Mg2Zr2Zn (#139) by LDA -> calculated band gap 0.00 eV
HfAuAg(100) slab (#129), slab thickness = 6.9 Å by HISS+SOC -> calculated band gap 0.00 eV
BaMg6Au4 (#187) by HSE06 -> calculated band gap 0.00 eV
La4InTe3 (#139) by HSE12 -> calculated band gap 0.00 eV
YPdGa (Pnma) by PBEsol -> calculated band gap 0.00 eV
IrAl3 (#63) by HSE06 -> calculated band gap 0.00 eV
Nb4NiInC2 (#187) by HSE06 -> calculated band gap 0.00 eV
FeIr2Rh (#119) by PBEsol -> calculated band gap 0.00 eV
Zr4VCN4 (#107) by HSE06 -> calculated band gap 0.00 eV
Ag2PdF4, (010) film, about 9 Å thick (on the ordered crystal's own axes) by HSEsol -> calculated band gap 2.99 eV
SrGeF6(110) slab (#225), slab thickness = 14.9 Å by r2SCAN+SOC -> calculated band gap 5.73 eV
Heusler ZrNi2Ga (Fm-3m), (110) surface, 4.3 Å film by r2SCAN -> calculated band gap 0.00 eV; vs measured: bulk ZrNi2Ga (Fm-3m): band gap 0 eV (a metal, no gap)
TlHgInBrCl5 (#1) by LDA (remark: doubtful: it relaxed to a cell whose proportions differ from the given one's by over 8%) -> calculated band gap 2.58 eV
CsLiMgS2 (I-4m2), (100) surface, 6.2 Å film by HSEsol -> calculated band gap 2.51 eV
Zr4IrPt(101) slab (#124), slab thickness = 8.4 Å by HSE06 -> calculated band gap 0.00 eV
MgZn2S3(010) slab (#44), slab thickness = 17.4 Å by HSE06 -> calculated band gap 3.75 eV
Sr2ZrPbO6 (#146) by HSE06 -> calculated band gap 4.03 eV
In3AlN2As2 (#8) by HSE06 -> calculated band gap 0.00 eV
Zr4NS, (110) film, about 8 Å thick ({100} on the underlying tetragonal axes), with Te for the outermost S by HSE06 -> calculated band gap 0.00 eV
AlGaSeSTe (Cc) by HSE06 -> calculated band gap 2.85 eV
Ta5NbW6(001) slab (#71), slab thickness = 20.4 Å by PBEsol -> calculated band gap 0.00 eV
HgBi2(10-10) slab (#164), slab thickness = 7.8 Å by HISS+SOC -> calculated band gap 0.00 eV
Rh2CoAl(11-20) slab (#156), slab thickness = 5.4 Å by HSE06 -> calculated band gap 0.00 eV
YNb2O6(010) slab (#12), slab thickness = 5.7 Å by HSE06 -> calculated band gap 0.00 eV
LaNi2In(10-10) slab (#194), slab thickness = 11.5 Å by HSE06 -> calculated band gap 0.00 eV
Ba2InSe4 (P21/m) by HSE06 -> calculated band gap 0.00 eV
BaCoSi2, (100)-oriented film, slab thickness of about 10 Å, surface indexed in the ordered cell by HSE06 -> calculated band gap 0.00 eV
TaWB2 (#6) by MS-PBEl -> calculated band gap 0.00 eV
CaNiSi2(11-20) slab (#194), slab thickness = 7.7 Å by HSE06 -> calculated band gap 0.00 eV
AgBSe2 (P-1), sheet, 1 layer by N12-SX -> calculated band gap 2.42 eV
PdAu6In2(001) slab (#12), slab thickness = 8.0 Å by TM -> calculated band gap 0.00 eV
MgTiAuAg(110) slab (#216), slab thickness = 9.1 Å by r2SCAN+rVV10 -> calculated band gap 0.00 eV